DFT results

monoclinic Ba6Ni2S7O [C2, no. 5] by DFT (PBEsol) -> calculated band gap 0.00 eV
hexagonal Sc3CoIn(10-10) [P63/mmc, no. 194], 17.7 Å film by HSE06 hybrid DFT -> calculated band gap 0.00 eV
tetragonal HfTaAu(1 0 0) [P4/nmm, no. 129], 5.1 Å film by r2SCAN+SOC -> calculated band gap 0.00 eV
Ag2Cu2TeO6, film, in (010) orientation,, about 9 Å thick (on the ordered crystal's own axes), with Cr for the outermost Cu by HSE06 hybrid DFT (remark: doubtful) -> calculated band gap 0.35 eV
orthorhombic HfNiGe(0 1 0) [Pnma, no. 62], 9.6 Å film by HSE12s -> calculated band gap 0.00 eV
Cd2HgTe3, (010) film, about 14 Å thick ({110} on the underlying cubic axes) by TASK -> calculated band gap 1.65 eV
monoclinic Sr5N2S2 [C2/m, no. 12] by HSE06 hybrid DFT -> calculated band gap 1.66 eV
tetragonal Hf3Te [I-4, no. 82] by AM05 -> calculated band gap 0.00 eV
trigonal Pt3Bi4Te2 [P31m, no. 157] by r2SCAN meta-GGA -> calculated band gap 0.00 eV
LaRhPF [P4/nmm], (100) surface, 7.8 Å film by HSE06 hybrid DFT -> calculated band gap 0.00 eV
NbPt2 [I4/mmm] by HSE06 hybrid DFT -> calculated band gap 0.00 eV
Mo3CoNi2Si3 [Imm2], (100) surface, 3.7 Å film by HSE12 -> calculated band gap 0.00 eV
monoclinic PbSnSSe [C2/m, no. 12] by HSE06 hybrid DFT -> calculated band gap 0.24 eV
monoclinic Hf5S8Se2 [C2/m, no. 12], 2D sheet, 2 layers by r2SCAN+rVV10 -> calculated band gap 1.31 eV; vs measured: bulk HfS1.6Se0.4 (alloy, P-3m1): band gap = 1.73 eV (300 K, optical absorption edge)
cubic RhZnSn(1 1 0) [F-43m, no. 216], 8.6 Å film by HSE06 hybrid DFT -> calculated band gap 0.00 eV
tetragonal AgBi3Te4 [I4/mmm, no. 139] by HISS -> calculated band gap 0.00 eV
orthorhombic Pt3Ni(1 1 0) [Pmmm, no. 47], 8.8 Å film by HSE06 hybrid DFT -> calculated band gap 0.00 eV
orthorhombic CrCoB(1 1 0) [Fmmm, no. 69], 7.1 Å film by PBEsol+DMFT -> calculated band gap 0.00 eV
tetragonal CsIF(1 0 1) [I4/mmm, no. 139], 8.5 Å film by optB86b-vdW -> calculated band gap 1.83 eV
tetragonal PdAuAgIn(1 0 0) [I-4m2, no. 119], 4.2 Å film by HSE06 hybrid DFT -> calculated band gap 0.00 eV
KAgSe [P4/nmm], (100) surface, 13.3 Å film by HSE06 hybrid DFT -> calculated band gap 1.40 eV
La3Ni4In2 [C2/m] by DFT (PBEsol) -> calculated band gap 0.00 eV
orthorhombic Sc2ZnN [Cmcm, no. 63] by DFT (PBEsol) -> calculated band gap 0.00 eV
orthorhombic LaYCu2Hf4N8 [Amm2, no. 38] by HISS -> calculated band gap 1.49 eV